Ni₂CuSn (space group P3m1), -1.5% biaxial strain parallel to (0001)
functional: PBE
atomic volume: 13.2 Å^3/atom
experimental value: unstrained Ni2CuSn (Fm-3m): volume = 13.05 Å³/atom (diffraction)

Bi₃V₃N₈ (space group Pm), uniaxial strain ∥ [100]: -2.4%
functional: PBEsol
calculated bandgap: 0.27 eV

CdZnO2 (space group P3m1), +1% uniaxial strain along [0001]
functional: PBEsol
strain averaged over the two transverse directions: -0.413 %

La₃NbO₇ (space group Cmcm), +3% biaxial strain parallel to (001)
functional: PBE
longest La bond length in the first coordination shell: 2.890 Å
strain along the (001) plane normal: -1.707 %

Fe4N (space group Pm-3m)
functional: HSE06
maximum local spin moment: 3.153 Bohr magnetons
experimental value: ordered moment = 2.98 μB (γ' antiperovskite, for Fe, corner site Fe I)

NbMo₃Se₈ (space group Pmm2)
functional: PBE
remark: doubtful: it includes the strain energy of another functional's geometry
E_form: -0.71 eV atom⁻¹

NbWTe4 (space group Pmn21), +1.2% biaxial strain in the (100) plane
functional: PBE+D3(BJ)
longest Nb bond length in the first coordination shell: 2.929 Å
strain along the (100) plane normal: -0.629 %

ZnCdAl (space group P4mm)
functional: SevenNet-0 (machine-learned potential)
remark: without LO-TO splitting
top zone-centre optical mode: 228 cm-1

MgZn₄O₅ (space group C2/m), uniaxial strain ∥ [001]: +2.25%
functional: r2SCAN
remark: doubtful
harmonic average of the effective mass of holes over crystal directions: 0.901 mₑ

copper gallium sulfide (CuGaS₂) (space group P3m1), biaxially strained by -3% in the (0001) plane, cell otherwise fixed
functional: r2SCAN
remark: doubtful
DOS within ~0.2 eV of E_F: 0.028 states/eV per atom

ScBi2AlO6 (space group R3), +1% biaxial strain in the (0001) plane
functional: PBE
remark: doubtful
harmonic average of the effective mass of holes over crystal directions: 2.055 mₑ

Cd2Zn6S7Se (space group P3m1)
functional: Stillinger-Weber (force field)
Voigt–Reuss–Hill shear modulus: 32.86 GPa
Young's modulus E in the Hill approximation: 86.97 GPa
single-crystal elastic constant C11: 132.0 GPa
single-crystal elastic constant C12: 57.78 GPa
single-crystal elastic constant C13: 56.76 GPa
single-crystal elastic constant C33: 131.9 GPa

In₂PSb (space group P3m1), P3m1 chemical order, 12% hetero-pairs
functional: PET-OMat-S (machine-learned potential)
E_form: -0.12 eV atom⁻¹

CaPdCoAs₂ (space group P-4m2)
functional: optB86b-vdW
DOS within ~0.4 eV of E_F: 0.676 states/eV per atom
maximum local spin moment: 1.153 Bohr magnetons

InAlO₃ (space group P6₃/mmc), +2% biaxial strain parallel to (10-10)
functional: LDA
strain energy: 7.990 meV/atom
average in-plane stress (tensile positive): 6.165 GPa

awaruite (Ni₃Fe), -3% biaxial strain parallel to (001)
functional: LDA
remark: doubtful: it includes the strain energy of another functional's geometry
strain energy: -15.38 meV/atom

Pb₂Si₃C₃Sn₂ (space group R3m)
functional: r2SCAN
DOS within ~0.2 eV of E_F: 0.287 states/eV per atom

Na₂MgSn (space group P6₃/mmc)
functional: PBEsol
lowest ω_opt(Γ) (< 0 if imaginary): 47.84 cm-1

Hf4Sn2SiGeO16 (space group Pmmm), -0.5% uniaxial strain along [010]
functional: PBE
harmonic average of the effective mass of holes over crystal directions: 1.747 mₑ
strain energy: 0.333 meV/atom
axial stress under uniaxial loading (tensile positive): -1.591 GPa

W₂MoSi₆ (space group C222), +0.5% biaxial strain parallel to (010)
functional: PBEsol
longest Mo bond length in the first coordination shell: 2.664 Å
strain along the (010) plane normal: -0.251 %

MoSnSe4 (space group Imma)
functional: r2SCAN
DOS within ~0.4 eV of E_F: 0.502 states/eV per atom

Ga₃AlO₆ (space group R3), uniaxial strain ∥ [0001]: -0.75%
functional: revPBE
calculated bandgap: 3.34 eV
experimental value: Al0.5Ga1.5O3 (alloy, monoclinic beta, C2/m): band gap = 5.15 eV (film, XPS energy loss onset)

BaTeSe (space group Fmmm), +1% biaxial strain in the (010) plane
functional: PBEsol
a-axis lattice constant: 8.874 Å
cell parameter along the b axis: 9.539 Å
lattice parameter c: 9.839 Å
crystal density: 5.485 g/cc
mean nearest-neighbour (NN) spacing: 2.892 Å
minimum distance from Te to its nearest neighbors: 2.766 Å

CdGeCS (space group Pmm2)
functional: PET-MAD-S 1.6 (machine-learned potential)
bulk modulus K: 92 GPa